Crystal & Symmetry & System & Method & Bulk modulus [GPa] & experiment \\
\hline
Sc$_{4}$SiS$_{3}$ & Cmmm, no. 65 & spin-unpolarized & r²SCAN & 95 & - \\
MoTaO$_{4}$ & Cmmm, no. 65 & - & r²SCAN & 233 & - \\
WTiB$_{2}$ & Amm2, no. 38 & - & r²SCAN & 295 & - \\
Pd$_{5}$Mn$_{3}$ & Cmmm, no. 65 & - & r²SCAN & 150 & - \\
BeMgSi$_{2}$N$_{4}$ & I$\bar{4}$, no. 82 & - & r²SCAN & 209 & - \\
Ti$_{2}$MnZnO$_{6}$ & R3, no. 146 & - & r2SCAN+U & 182 & - \\
K$_{3}$GeTe$_{3}$ & C2/c, no. 15 & - & r2SCAN+rVV10 & 13 & - \\
antiperovskite AlSc$_{3}$C & - & - & r²SCAN & 106 & - \\
BeCd$_{3}$S$_{4}$ & I$\bar{4}$2m, no. 121 & - & r2SCAN+rVV10 & 71 & - \\
Ti$_{3}$MgN$_{4}$ & Cmmm, no. 65 & - & r²SCAN & 261 & - \\
TcVHf & Imma, no. 74 & - & r²SCAN & 204 & - \\
Al$_{3}$Ti$_{10}$Sb$_{3}$ & P$\bar{6}$2m, no. 189 & - & r²SCAN & 120 & - \\
V$_{5}$TaC$_{4}$ & C2/m, no. 12 & - & r²SCAN & 244 & - \\
Ti$_{4}$CuSe$_{8}$ & P$\bar{3}$m1, no. 164 & - & PBEsol & 57 & - \\
YPrO$_{3}$ & Pnma, no. 62 & - & r2SCAN+U & 146 & - \\
L12 Pd$_{3}$Fe & - & - & r²SCAN & 187 & bulk modulus = 188 GPa (atomically ordered cubic (Cu3Au type), single crystal, high-pressure single-crystal neutron diffraction) \\
Ba2Nb5O9 & P4/mmm & - & r²SCAN & 194 & - \\
Fe2GaSi & Fm-3m & - & r²SCAN & 120 & - \\
Sr$_{2}$Te$_{3}$ & P$\bar{1}$, no. 2 & - & r2SCAN+rVV10 & 32 & - \\
ordered Sn$_{0.5}$Ge$_{0.5}$O$_{2}$ & I$\bar{4}$, no. 82 & - & r²SCAN & 20 & - \\
Ga$_{2}$SrSe$_{4}$ & Cccm, no. 66 & - & r²SCAN & 33 & - \\
AgZr$_{2}$Mg & P4mm, no. 99 & - & r²SCAN & 78 & - \\
AlCd$_{2}$CuSe$_{4}$ & Cm, no. 8 & - & r²SCAN & 53 & - \\
RuLi$_{2}$O$_{3}$ & P2$_{1}$/m, no. 11 & - & r²SCAN & 133 & - \\
ordered In$_{0.75}$Al$_{0.25}$N & I$\bar{4}$2m, no. 121 & - & r²SCAN & 156 & - \\
MnP-type FeP & Pnma & - & r²SCAN & 169 & bulk modulus = 205 GPa (MnP-type orthorhombic, high-pressure diffraction) \\
Al$_{5}$Si & Cmmm, no. 65 & - & r²SCAN & 92 & - \\
MnSiB & P2$_{1}$/m, no. 11 & - & r²SCAN & 211 & - \\
CuMgAs & F$\bar{4}$3m, no. 216 & - & r²SCAN & 87 & - \\
β-CrAsO$_{4}$ & - & - & r2SCAN+U & 109 & - \\
Na$_{2}$GeO$_{3}$ & Cmc2$_{1}$, no. 36 & - & r²SCAN & 61 & - \\
V$_{3}$O$_{10}$As & P$\bar{4}$m2, no. 115 & - & r2SCAN+U & 54 & - \\